Simulation summary

WSeTe, sheet
functional: r2SCAN
remark: doubtful
E_vac − EF: 4.7 eV

LuTaO₄ (P2/c, no. 13), ε_[100] = +0.75%, uniaxial
functional: PBE
remark: doubtful
harmonic average of the effective mass of holes over crystal directions: 2.078 m0

Ag
functional: EAM (force field)
structural energy difference ΔE relative to the hcp phase: -0.94 meV/atom

HfTiCr₂N₄ (P2/m, no. 10)
functional: SevenNet-l3i5 (machine-learned potential)
B0: 175 GPa

MnBi₂Te₄, two-dimensional crystal, strained +3% along both in-plane axes
functional: WC
maximum spin magnetic moment on a single atom: 4.316 Bohr magnetons

Mn₃CoSi₄ (R3, no. 146)
functional: PBE
a-axis lattice constant: 6.361 Å
cell parameter along the c axis: 7.753 Å
density: 6.163 g/cm³
⟨dNN⟩: 2.282 Å
shortest Co–neighbor distance in the first coordination shell: 2.266 Å
maximum distance from Co to its first-shell neighbors: 2.770 Å

3R-GaSe, (0001) in-plane biaxial strain of +1.2%
functional: PET-OMAD-S+D3(BJ) (machine-learned potential)
volume: 23 Å³ per atom
measured: unstrained GaSe (P63/mmc): volume 24.24 Å³/atom (diffraction)

InSb₃S₆ (R3m, no. 160)
functional: PBE+D3(BJ)
harmonic average of the effective mass of holes over crystal directions: 0.712 m0

Nowotny–Juza LiZnP
functional: r2SCAN+D3(BJ)
harmonic average of the effective mass of holes over crystal directions: 0.246 m0
GH: 60.10 GPa
Young's modulus (Voigt–Reuss–Hill average): 141.4 GPa
C11: 143.8 GPa
C12: 37.52 GPa

SnSi4C5 (I-4m2), +3% biaxial strain in the (100) plane, other dimensions held
functional: PET-OMAD-S (machine-learned potential)
energy relative to the unstrained structure: 30.04 meV/atom
half-trace of the in-plane stress tensor (compression negative): 13.31 GPa

Au₂PdIn (P4/mmm, no. 123), (001) in-plane biaxial strain of -1%
functional: PBEsol
lowest zone-center optical phonon frequency (negative if imaginary): 73.49 cm-1

ScBN₂ (P6̄m2, no. 187)
functional: HSE06
theoretical band gap Eg: 0.0 eV

SnO (Pnma)
functional: rev-vdW-DF2
volume: 19 Å³ per atom
measured: SnO (P4/nmm): volume 17.46 Å³/atom (diffraction)

In₄PAs₂Sb (Cm, no. 8)
functional: PBE
ΔEf: -0.2 eV per atom

VTiSi₂ (Cmmm, no. 65), ε_[001] = -1.5%, uniaxial
functional: MS2
density of states within about 0.2 eV of the Fermi energy: 0.589 states/eV per atom
average Fermi velocity: 3.648 10⁵ m/s
energy relative to the unstrained structure: 2.065 meV/atom
uniaxial normal stress (compression negative): -3.040 GPa

CoVSe4 (Cmmm)
functional: LDA
maximum distance from Se to its first-shell neighbors: 2.401 Å

Ti₂CN (R3̄m, no. 166)
functional: PBEsol
volume: 10 Å³ per atom

AgTaS₃ (R3c, no. 161)
functional: PBE
Debye temperature from elastic constants: 210.1 K

Cd₃Pb₂SiCl₁₈, two-dimensional crystal
functional: PBEsol
EA: 6.1 eV

C15 Laves phase TaV₂
functional: r2SCAN+SOC
volume: 15 Å³ per atom
measured: volume 15.29 Å³/atom (diffraction)

KCoNiIn₉ (P6̄m2, no. 187), biaxially strained by +2.4% in the (101̄0) plane, cell otherwise fixed
functional: PBE
theoretical band gap Eg: 0.0 eV

Sn4SSeTe2 (P2/m), +3% biaxial strain in the (001) plane, other dimensions held
functional: PET-OMAD-S (machine-learned potential)
energy relative to the unstrained structure: 15.65 meV/atom
half-trace of the in-plane stress tensor (compression negative): 2.807 GPa

AlB5N6 (R32), +1.6% uniaxial strain along [11-20], other dimensions held
functional: MACE-MPA-0+D3(BJ) (machine-learned potential)
energy relative to the unstrained structure: 4.701 meV/atom
uniaxial normal stress (compression negative): 9.947 GPa

Tc (Fm3̄m, no. 225)
functional: PBE
density of states within about 0.2 eV of the Fermi energy: 1.127 states/eV per atom
average Fermi velocity: 6.686 10⁵ m/s
GH: 139.9 GPa
Young's modulus (Voigt–Reuss–Hill average): 363.2 GPa
C11: 435.2 GPa
C12: 232.1 GPa
measured: Tc (hcp, P63/mmc): shear modulus 122 GPa (polycrystal, 298 K), Young's modulus 328 GPa (polycrystal, 78 K)

Hf₆C₅ (C2/m, no. 12), (001) in-plane biaxial strain of +1.6%
functional: PBEsol
density of states within about 0.4 eV of the Fermi energy: 0.237 states/eV per atom
energy relative to the unstrained structure: 9.011 meV/atom
half-trace of the in-plane stress tensor (compression negative): 7.013 GPa

zinc blende SiGe (F4̄3m, no. 216), strained +3.38% in shear between [110] and [001]
functional: PBE
theoretical minimum direct band gap: 1.416 eV

WMoSe₄ (Pmma, no. 51), (100) in-plane biaxial strain of +2%
functional: PBE+D3(BJ)
lowest zone-center optical phonon frequency (negative if imaginary): 26.57 cm-1
average electronic part of the relative permittivity: 13.94
orientationally averaged refractive index in the long-wavelength limit: 3.734

Mg₄ZnS₂Te₃ (Cm, no. 8), in the Cd₄ZnS₂Te₃ lattice
functional: PBE
remark: doubtful
effective mass of electrons: 0.16 m0

Ge₄SSe₂Te (Pm, no. 6)
functional: rev-vdW-DF2
remark: doubtful
effective mass of electrons: 0.25 m0

zinc blende ScN
functional: r2SCAN
volume: 15 Å³ per atom
measured: ScN (Fm-3m): volume 11.39 Å³/atom (diffraction)

tetragonal PbTiO₃, pressurized to 4 GPa
functional: PBEsol
harmonic average of the effective mass of holes over crystal directions: 0.434 m0

Cs2PdC2 (P-3m1)
functional: PBE
volume: 31 Å³ per atom
measured: volume 29.02 Å³/atom (diffraction)